With HSE12s, we obtain for Ni2 Si2 Zr1 in I4/mmm ((110)-plane biaxial strain: -2.25%) an atomic volume of 13.1 Å3/atom. Experiment gives unstrained Ni2 Si2 Zr1 (I4/mmm) a volume of 13.61 Å³/atom (diffraction).
With SevenNet-0 (machine-learned potential), we obtain for B2 Ba2 O6 Sr1 in C2/m an atomic volume of 15.2 Å3/atom.
Calculations on PtAg5 in Cmmm with EAM (force field) yield an atomic volume of 16.3 Å3/atom.
Calculations on YRuGa in P-6m2 with vdW-DF2 yield an atomic volume of 21.3 Å3/atom.